Task: estimate the DD-r²SCANH with spin-orbit coupling result for BeLa2O4 (Pnma).
Answer: calculated band gap 5.4 eV

Task: estimate the r²SCAN result for Ga5Y3Zn6 (Immm).
Answer: calculated band gap 0.0 eV

Q: What does HSE give for SrSnP2Se6 (P21)?
A: The calculated band gap is 2.7 eV.

Task: estimate the GGA-PBEsol result for AlCl6Cs2Na (Fm-3m).
Answer: calculated band gap 4.1 eV

Task: estimate the DD-r²SCANH with spin-orbit coupling result for NiSeSi (Pca21).
Answer: calculated band gap 0.3 eV

Q: What does HSE give for cubic double perovskite BiBr6Cs2Cu?
A: The calculated band gap is 1.6 eV.

Task: estimate the HSE result for BBa3O7P (P63mc).
Answer: calculated band gap 5.0 eV

Q: What does HSE give for As2CaZn2 (P-3m1)?
A: The calculated band gap is 1.3 eV.

Q: What does DD-RSH-CAM with spin-orbit coupling give for Al2Mg2Se5 (P-3m1)?
A: The calculated band gap is 2.6 eV.

Q: What does DD-RSH-CAM with spin-orbit coupling give for KPSn (P3m1)?
A: The calculated band gap is 1.6 eV.

Q: What does DD-r²SCANH with spin-orbit coupling give for TlCdF3 (Pm-3m)?
A: The calculated band gap is 6.9 eV.

Task: estimate the HSE result for antifluorite magnesium germanide (Fm-3m).
Answer: calculated band gap 0.5 eV
Experimentally, Mg2Ge (Fm-3m) has a band gap of 0.54 eV (antifluorite, 298 K).

Q: What does HSE give for CaCs2H6Os (Fm-3m)?
A: The calculated band gap is 2.3 eV.

Q: What does HSE give for Au2K6O4Si (F-43m)?
A: The calculated band gap is 2.6 eV.

Q: What does HSE give for Mo2NaO8Sc (P-3m1)?
A: The calculated band gap is 5.2 eV.

Q: What does HSE give for AsNaS2 (C2/c)?
A: The calculated band gap is 2.1 eV.
When AsNaS2 (P21/c) is measured, the band gap is 2.23 eV.

Q: What does r²SCAN give for BiNi3PbSe2 (R-3m)?
A: The calculated band gap is 0.0 eV.

Task: estimate the HSE result for Ba7Ga2O24P6 (R3).
Answer: calculated band gap 6.4 eV

Task: estimate the r²SCAN result for Au3Li2Mg (P4/mmm).
Answer: calculated band gap 0.0 eV

Task: estimate the G0W0 with spin-orbit coupling result for La2GeI2 (P-3m1).
Answer: calculated band gap 0.6 eV

Task: estimate the HSE result for GeMn3S4 (Pm-3m).
Answer: calculated band gap 0.3 eV

Task: estimate the r²SCAN result for InScTe2 (R-3m).
Answer: calculated band gap 0.0 eV

Q: What does HSE give for Li2GeS3 (Cc)?
A: The calculated band gap is 3.6 eV.

Task: estimate the HSE result for rubidium hexaiodopalladate (I4/mmm).
Answer: calculated band gap 0.8 eV